Q: What does r2SCAN+rVV10 give for Cu2AuF8 (space group #2)?
A: The Cu local moment is 1.02 μ_B.

Q: What does r2SCAN+rVV10 give for Li3NpCl8 (space group #166)?
A: The Np local moment is 2.17 μ_B.

Q: What does r2SCAN+rVV10 give for Rb2LiAmCl6 (space group #225)?
A: The Am local moment is 5.70 μ_B.

Task: estimate the r²SCAN result for NiPd5 (space group Cmmm).
Answer: Ni local moment 1.26 μ_B

Task: estimate the r2SCAN+rVV10 result for Pu2N2F7 (space group #65).
Answer: Pu local moment 3.97 μ_B

Q: What does r²SCAN give for TiMoNi14 (space group P4/mmm)?
A: The Ti local moment is -0.14 μ_B and the Mo local moment is -0.06 μ_B.

Task: estimate the r²SCAN result for Ce2NHCl2 (space group Ibam).
Answer: Ce local moment 0.92 μ_B and N local moment -0.04 μ_B

Q: What does r²SCAN give for U2N2Te (space group I4/mmm)?
A: The U local moment is 1.62 μ_B, the N local moment is -0.14 μ_B and the Te local moment is -0.06 μ_B.

Q: What does r²SCAN give for Ba2CeNpO6 (space group #225)?
A: The Ce local moment is 0.09 μ_B and the Np local moment is 2.50 μ_B.

Task: estimate the r²SCAN result for LaCu2F8 (space group C2).
Answer: Cu local moment 1.02 μ_B

Task: estimate the r2SCAN+U result for Cs2CoPu3O12 (space group #2).
Answer: Co local moment 2.84 μ_B

Task: estimate the r2SCAN+U result for NaCuCoF5 (space group #2).
Answer: Cu local moment -0.76 μ_B

Q: What does r2SCAN+U give for Y2CoFeO6 (space group C2/m)?
A: The Co local moment is 0.19 μ_B and the Fe local moment is 3.91 μ_B.

Task: estimate the r2SCAN+rVV10 result for (O2)RhF6 (space group #2).
Answer: Rh local moment 1.20 μ_B and O local moment -0.45 μ_B

Task: estimate the r²SCAN result for CeYCu2O2S2 (space group #99).
Answer: Ce local moment 0.91 μ_B

Experimentally, Ca2FeMoO6 (P21/c) has an ordered moment of 4 μB (for Fe, neutron diffraction) and an ordered moment of 0.76 μB (for Mo, 2 K, neutron powder diffraction).
Task: estimate the r2SCAN+U result for Ca2FeMoO6 (space group #14).
Answer: Fe local moment 3.95 μ_B and Mo local moment -0.46 μ_B

Task: estimate the r²SCAN result for ScPuNSe2 (space group #129).
Answer: Pu local moment 3.59 μ_B and N local moment -0.27 μ_B

Q: What does r²SCAN give for Li2MgPuO4 (space group I-4m2)?
A: The Pu local moment is 3.52 μ_B.

Q: What does r²SCAN give for Cr2MnAl (space group F-43m)?
A: The Mn local moment is 3.58 μ_B.

Q: What does r²SCAN give for NiAs2O (space group C2/m)?
A: The Ni local moment is 0.80 μ_B and the O local moment is 0.05 μ_B.

Q: What does r2SCAN+rVV10 give for K2NpSnCl8 (space group #10)?
A: The Np local moment is 2.87 μ_B.